| compound | space group | case | method | remark | volume [Å³ per atom] | expt. |
|---|---|---|---|---|---|---|
| Na₂O | Pn-3m, #224 | - | PET-OMAD-S (machine-learned potential) | - | 21 | Na2O (Fm-3m): volume 14.25 Å³/atom (diffraction) |
| Co₂GeMn | Fm-3m, #225 | - | SevenNet-0 (machine-learned potential) | - | 12 | - |
| Hf₃N₆TaTi₂ | C2/m, #12 | - | DFT (PBEsol) | - | 11 | - |
| LaNdH6 | R-3m | -3% uniaxial strain along [11-20] | PET-OMat-S (machine-learned potential) | - | 10 | - |
| O₆SnSr₂Ti | P4/mmm, #123 | - | DFT (PBEsol) | - | 13 | - |
| Co₄CuNi₃ | Pmmm, #47 | at 2 GPa | EAM (force field) | - | 11 | - |
| C₄Ir₄SrY | F222, #22 | at 6 GPa | PET-MAD-S 1.6 (machine-learned potential) | - | 14 | - |
| GaIn₂ | I4/mmm, #139 | - | MACE-MPA-0 (machine-learned potential) | - | 24 | - |
| Fe₂O₅Ti | Cmc2₁, #36 | +3% uniaxial strain along [100] | rigid-ion Morse (force field) | - | 11 | unstrained Fe2O5Ti (C2/c): volume 10.43 Å³/atom (diffraction) |
| InGaPAs | R3m | - | r2SCAN meta-GGA | - | 24 | - |
| alpha-GeS | - | - | DFT-LDA | doubtful: it relaxed to a cell whose proportions differ from the given one's by over 8% | 19 | volume 20.48 Å³/atom (diffraction) |
| zinc-blende GaSb | F-43m | - | DFT (PBEsol) | - | 29 | - |
| cubic O₃SrTi | - | at 7.5 GPa | PW91 | - | 12 | O3SrTi (Pm-3m) at ambient pressure: volume 11.91 Å³/atom (diffraction) |
| AuTlO2 | R-3m | - | DFT (PBEsol) | - | 14 | - |
| NW | P6₃mc, #186 | - | DFT (PBE) | - | 12 | NW (P-6m2): volume 10.23 Å³/atom (diffraction) |
| ordered Cd₀.₂Hg₀.₈Te | I-4m2, #119 | -0.75% biaxial strain in the (100) plane | Stillinger-Weber (force field) | - | 33 | - |
| B2 PdCu | Pm-3m | at 6 GPa | DFT (PBEsol) | - | 13 | PdCu (Pm-3m) at ambient pressure: volume 13.34 Å³/atom (diffraction) |
| ordered InSe₀.₇₅S₀.₂₅ | P-3m1, #164 | P-3m1 order with 0% unlike pairs | rev-vdW-DF2 | - | 29 | - |
| ordered W₀.₅Mo₀.₅GeSi | P4mm, #99 | - | DFT (PBEsol) | - | 14 | - |
| S₄SnTa | P-3m1, #164 | - | PBE+D3(BJ) | - | 20 | - |
| Ag₃Cu₃Sn₂ | Pmm2, #25 | - | MACE-MPA-0 (machine-learned potential) | - | 17 | - |
| As₂W | C2/m, #12 | - | DFT (PBEsol) | - | 17 | - |
| MoN₅Nb₄ | R-3m, #166 | at 20 GPa | r2SCAN meta-GGA | - | 10 | - |
| AuCuO₄Sc₂ | P-6m2, #187 | at 9 GPa | DFT-LDA | - | 12 | - |